DFT (r2SCAN) predicts that orthorhombic Ca2Zn2In (Immm) has an atomic volume of 24 Å³ per atom.

WC predicts that elpasolite Cs2KScCl6 (Fm-3m) has an atomic volume of 32 Å³ per atom.

DFT (r2SCAN) gives PbLaZnNbO6 (R3) an atomic volume of 13 Å³ per atom.

PET-OMat-S (machine-learned potential) predicts that Cd3Hg2S5 (I-4m2) has an atomic volume of 26 Å³ per atom.

PET-MAD-S 1.6 (machine-learned potential) gives rhombohedral Mg2ScAl3O8 (R-3m) an atomic volume of 10 Å³ per atom.

DFT-PBEsol gives triclinic Na5LiCl3Br3 (P1) an atomic volume of 30 Å³ per atom.

PET-OMAD-S+D3(BJ) (machine-learned potential) gives monoclinic Li2Al2SSe3 (C2) an atomic volume of 21 Å³ per atom.

DFT (r2SCAN) predicts that rhombohedral MgSc2SiO6 (R-3) has an atomic volume of 10 Å³ per atom.

SCAN gives trigonal TaNbInC (P-3m1) an atomic volume of 16 Å³ per atom.

DFT-PBEsol predicts that wurtzite CdSe (under biaxial strain of -0.5% in the (0001) plane) has an atomic volume of 28 Å³ per atom. Measurements on unstrained CdSe (P63mc) find a volume of 28.05 Å³/atom (diffraction).

DFT-PBEsol gives herzenbergite (SnS) an atomic volume of 23 Å³ per atom. Experimentally, it has a volume of 24.54 Å³/atom (diffraction).

PET-OMat-S (machine-learned potential) gives tetragonal Nb8Ag (I4/mmm) an atomic volume of 18 Å³ per atom.